| Crystal | Space group | System | Theory | Remark | Result | lab value |
|---|---|---|---|---|---|---|
| BeO | #87 | - | WC | - | ΔH_f -2.69 eV per atom | BeO (P63mc): formation enthalpy -610.9 kJ/mol, or -3.166 eV/atom (298 K) |
| SrZrN2 | R-3m | +3.6% biaxial strain in the (0001) plane | HSE06 | - | a-axis length 3.484 Å; cell parameter along the c axis 17.46 Å; D_calc 5.613 g/cm^3; mean nearest-neighbor separation 2.406 Å; d_min(Sr–first shell) 2.673 Å; distance from Sr to its farthest first-shell neighbor 2.673 Å | unstrained SrZrN2 (R-3m): a = 3.373, c = 17.676 Å (powder X-ray diffraction) |
| LaInSe2 | P21 | - | AM05 | - | ΔH_f -1.37 eV per atom | - |
| PInO3 | #36 | - | MACE-MPA-0+D3(BJ) (machine-learned potential) | - | ΔH_f -1.91 eV per atom | - |
| AlGa3N3As | #8 | - | r2SCAN+D3(BJ)-ATM | - | ΔH_f -0.56 eV per atom | - |
| SnAu3Cu2 | #12 | - | PET-OMAD-S (machine-learned potential) | - | ΔH_f -0.02 eV per atom | - |
| SrAu2Al | R-3m | - | PET-MAD-S 1.6 (machine-learned potential) | - | B_0 65 GPa | - |
| Ti8Fe3Ni | P422 | - | r²SCAN | - | V/N 14.9 A^3/atom | - |
| RhBa2 | #225 | - | HSE06 | - | ΔH_f -0.18 eV per atom | - |
| Ga2La3 | #139 | -3% biaxial strain in the (001) plane | PBEsol | - | average DOS within approximately ±0.2 eV of the Fermi level 1.019 states/eV per atom; strain energy 4.897 meV atom⁻¹; mean in-plane normal stress in the tension-positive convention -0.950 GPa | - |
| MgMnPt2 | Pmmm | +1.5% uniaxial strain along [110] | PET-OMat-S (machine-learned potential) | - | highest Gamma-point phonon wavenumber of the calculated cell 294.7 cm⁻¹; strain energy 1.573 meV atom⁻¹; applied uniaxial stress (σ > 0 for tension) 2.128 GPa | - |
| ilmenite-type MgGeO3 | #148 | - | r²SCAN | without LO-TO splitting | highest Γ-point phonon frequency 714 cm⁻¹ | highest zone-centre phonon 722 cm⁻¹ (powder, Raman and infrared spectroscopy) |